Nb3Ni4Sb4 (P-43m) by GGA-PBE -> heat of formation -0.19 eV/atom
CdP8Te (No. 3) by r²SCAN -> heat of formation -0.09 eV/atom
SrCu2PdO4 (P4/mmm) by r²SCAN -> heat of formation -1.22 eV/atom
GaBS3 (No. 9) by HSEsol -> heat of formation -0.58 eV/atom
RhPb (No. 189) by r²SCAN -> heat of formation -0.16 eV/atom [measured: RhPb (P6/mmm): formation enthalpy -33 kJ/mol (high-temperature direct synthesis calorimetry)]
CsNbF6 (R-3m) by GGA-PBE -> heat of formation -3.20 eV/atom
CaCdCl2F2 (No. 99) by r²SCAN -> heat of formation -2.69 eV/atom
Sc3Al8Si (No. 123) by GGA-PBE -> heat of formation -0.42 eV/atom
K4CrMoO8 (No. 11) by r²SCAN -> heat of formation -2.21 eV/atom
Cs2PdSb2 (No. 123) by r²SCAN -> heat of formation -0.49 eV/atom
ScMoRe (No. 74) by r²SCAN -> heat of formation -0.20 eV/atom
Ag2PdCl4 (No. 64) by r²SCAN -> heat of formation -0.65 eV/atom
Zr8H9 (No. 155) by r²SCAN -> heat of formation -0.42 eV/atom
PbBi2O6 (P-31m) by r²SCAN -> heat of formation -0.99 eV/atom
NaOCN (R3m) by r²SCAN -> heat of formation -1.04 eV/atom [measured: formation enthalpy -405 kJ/mol, or -1.05 eV/atom (298.15 K, critically evaluated thermochemical data)]
CaAgAs (No. 189) by r²SCAN -> heat of formation -0.90 eV/atom
MnO (No. 119) by HSE -> heat of formation -1.92 eV/atom [measured: MnO (cubic, Fm-3m): formation enthalpy -385 kJ/mol (298 K)]
Mn2Co4SbAs (No. 166) by r²SCAN -> heat of formation -0.16 eV/atom
GeNBr (Pca21) by r2SCAN+D4 -> heat of formation -0.41 eV/atom
Be3Al2Si5C8 (No. 156) by DFT-LDA -> heat of formation -0.20 eV/atom
MnMo2Cl12 (No. 148) by r2SCAN+U+rVV10 -> heat of formation -1.01 eV/atom
CaLa2S4 (No. 122) by GGA-PBE -> heat of formation -2.18 eV/atom
KPdTe (No. 51) by r2SCAN+rVV10 -> heat of formation -0.56 eV/atom
Ti3Ta2Al15 (No. 139) by GGA-PBE -> heat of formation -0.37 eV/atom
CeRe3C2 (No. 191) by r²SCAN -> heat of formation 0.11 eV/atom
In2Se2S (No. 141) by r2SCAN+rVV10 -> heat of formation -0.69 eV/atom
CdCr8Ge3Se16 (R3m) by r²SCAN -> heat of formation -0.66 eV/atom
LiCrMo2O8 (No. 3) by r2SCAN+U -> heat of formation -2.11 eV/atom
KNiCl3 (P63/mmc) by r2SCAN+U+rVV10 -> heat of formation -1.53 eV/atom
RbBePO4 (No. 173) by r2SCAN+rVV10 -> heat of formation -2.71 eV/atom
Na6ZnO4 (No. 186) by r²SCAN -> heat of formation -1.46 eV/atom
Fe2O3 (No. 8) by r²SCAN -> heat of formation -1.62 eV/atom [measured: Fe2O3 (α, R-3c): formation enthalpy -824.25 kJ/mol (298 K)]